Simulation summary

Ta8Pt [I4/mmm], neutral interstitial H atom (H_i), 27-atom cell, Ta-rich by rev-vdW-DF2 (remark: doubtful: it includes the strain energy of another functional's geometry) → defect formation enthalpy ΔHf -0.22 eV
La2Ni2Ga [C2/c], (010) surface, 8.2 Å film by vdW-DF-C09 → WF 2.51 eV
AgRu [R-3m] by DFT (PBEsol) → atomic volume 14.8 Å3/atom
wurtzite zinc telluride [P6_3mc], substitutional Hf on the Zn site (Hf_Zn), 1 in 18 by r2SCAN+D3(BJ) → theoretical maximum gap around the Fermi energy 1.429 eV, theoretical electronic gap between occupied and empty levels 0.232 eV [measured: ZnTe (P63mc): band gap 2.3 eV (nanostructure, micro-photoluminescence of single nanowires at room temperature)]
Mn4GaAl, (100)-oriented film, about 8 Å thick ({110} on the underlying tetragonal axes), with Cd for the outermost Al by DFT (PBEsol) (remark: doubtful) → magnetization M 0.00 Bohr magnetons per atom
Y2Pd6B [R-3m] by DFT (PBEsol) → formation energy from the elements -0.85 eV/atom
Y2Sc3AlN6 [C2] by hybrid DFT (HSE06) → theoretical maximum gap around the Fermi energy 1.367 eV, theoretical electronic gap between occupied and empty levels 1.367 eV
InSiS3 [P-31m], 2D slab, 3 layers by HSE06+D3 → electron affinity (EA) 4.29 eV
Ba2GeO2Te2 (0 1 0) [P2_1/m], 12.8 Å film by DFT (r2SCAN) → theoretical band gap 1.86 eV
Ti5WZn2 [I4/mmm], (100) surface, 9.0 Å film by hybrid DFT (HSE06) → theoretical band gap 0.00 eV
Zr4Ru3Rh [Amm2] by RPA@r2SCAN → formation energy from the elements -0.59 eV/atom
Ba4CrCuF12 [C2/m] by hybrid DFT (HSE06) (remark: doubtful: the cell and its end members may not have kept one structure) → ΔH_mix relative to Ba2CuF6 (Cmce) and Ba2CrF6 (Cmce) -46.62 meV/atom